Simulation summary

## NaYAu2 (space group Cmcm)
PBE results
net magnetic moment μ: 0.00 Bohr magnetons per atom

## hexagonal CdSb₂O₆ (space group P6₃/mcm, no. 193)
r2SCAN results
net magnetic moment μ: 0.00 Bohr magnetons per atom

## NbVP2S6 (space group C2)
r2SCAN+rVV10 results
net magnetic moment μ: 0.00 Bohr magnetons per atom

## orthorhombic MnCuRb₂Br₆ (space group Pbam, no. 55)
r2SCAN+rVV10 results
net magnetic moment μ: 0.40 Bohr magnetons per atom

## orthorhombic CuBi₂RbTe₂Se₂ (space group Cmcm, no. 63)
r2SCAN+rVV10 results
net magnetic moment μ: 0.00 Bohr magnetons per atom

## Tl3PrTe4 (space group R-3m)
r2SCAN results
remark: 4f moments left out
net magnetic moment μ: 0.00 Bohr magnetons per atom

## triclinic Cl₄O₃ (space group P1̄, no. 2)
r2SCAN+D4 results
net magnetic moment μ: 0.00 Bohr magnetons per atom

## rhombohedral Mg₂NCl (magnesium nitride chloride) (space group R3̄m, no. 166)
PBE results
net magnetic moment μ: 0.00 Bohr magnetons per atom

## monoclinic Si₃O₄F₄ (space group C2, no. 5)
r2SCAN results
net magnetic moment μ: 0.00 Bohr magnetons per atom

## tetragonal Ca₂BC₂ (space group I4/mmm, no. 139)
r2SCAN results
net magnetic moment μ: 0.04 Bohr magnetons per atom

## monoclinic RbCdI₃·H₂O (space group Cc, no. 9)
r2SCAN+rVV10 results
net magnetic moment μ: 0.00 Bohr magnetons per atom

## orthorhombic InOCl (indium oxide chloride) (space group Pmmn, no. 59)
r2SCAN results
net magnetic moment μ: 0.00 Bohr magnetons per atom

## hexagonal Au₅Eu (space group P6/mmm, no. 191)
r2SCAN results
net magnetic moment μ: 1.18 Bohr magnetons per atom
observed: saturation moment per atom 1.167 μB (single crystal, 2 K, saturation magnetisation)

## rhombohedral HfRaF₆ (space group R3̄, no. 148)
r2SCAN+rVV10 results
net magnetic moment μ: 0.00 Bohr magnetons per atom

## LaMgAl (space group P-62m)
r2SCAN results
net magnetic moment μ: 0.00 Bohr magnetons per atom

## orthorhombic cobalt fluoride hydroxide
r2SCAN+U+rVV10 results
net magnetic moment μ: 0.00 Bohr magnetons per atom

## CsAlVF6 (space group Imma)
r2SCAN+U results
remark: the magnetic order is undecided
net magnetic moment μ: 0.33 Bohr magnetons per atom

## orthorhombic CrCs₂Se₂ (space group Ibam, no. 72)
r2SCAN+rVV10 results
net magnetic moment μ: 0.00 Bohr magnetons per atom

## monoclinic Mn₃NiLa₄O₁₂ (space group C2/m, no. 12)
r2SCAN+rVV10 results
net magnetic moment μ: 0.65 Bohr magnetons per atom

## monoclinic LuNaRb₂Br₆ (space group P2₁/c, no. 14)
r2SCAN+rVV10 results
net magnetic moment μ: 0.00 Bohr magnetons per atom

## TaF5 (space group I4/mmm)
r2SCAN+rVV10 results
net magnetic moment μ: 0.00 Bohr magnetons per atom

## tetragonal PdTa₈Se (space group P4/nmm, no. 129)
PBE results
net magnetic moment μ: 0.00 Bohr magnetons per atom

## CsBaFe4P4 (space group P4/mmm)
r2SCAN results
net magnetic moment μ: 0.00 Bohr magnetons per atom

## La3Y4Th4 (space group I4/mmm)
r2SCAN results
net magnetic moment μ: 0.00 Bohr magnetons per atom

## tetragonal CoTl₃Cl₅ (space group I4/mcm, no. 140)
r2SCAN+U results
net magnetic moment μ: 0.00 Bohr magnetons per atom

## monoclinic Ta₃Y₂Si₄ (space group P2₁/c, no. 14)
PBE results
net magnetic moment μ: 0.00 Bohr magnetons per atom

## cubic RhLiK₂ (space group Fm3̄m, no. 225)
r2SCAN results
remark: the magnetic order is undecided
net magnetic moment μ: 0.01 Bohr magnetons per atom

## triclinic Ti₅Fe₃O₁₂ (space group P1, no. 1)
r2SCAN+U results
net magnetic moment μ: 0.50 Bohr magnetons per atom

## Li5OBr3 (space group Imm2)
PBE results
net magnetic moment μ: 0.00 Bohr magnetons per atom

## Rb2CuAuC4 (space group P-3m1)
r2SCAN results
net magnetic moment μ: 0.00 Bohr magnetons per atom

## cubic Ga₅Ni₈Zr₃ (space group Pm3̄m, no. 221)
PBE results
net magnetic moment μ: 0.00 Bohr magnetons per atom

## orthorhombic NpUSe₅ (space group Pmmn, no. 59)
r2SCAN results
remark: the magnetic order is undecided
net magnetic moment μ: 0.83 Bohr magnetons per atom